cubic zirconium trialuminide
functional: the RPA on formation and cohesion (on PBEsol's orbitals)
remark: from hcp Zr
random-phase-approximation (RPA) formation energy: -0.49 eV atom⁻¹
observed: ZrAl3 (I4/mmm): formation enthalpy = -196 kJ/mol (Knudsen effusion)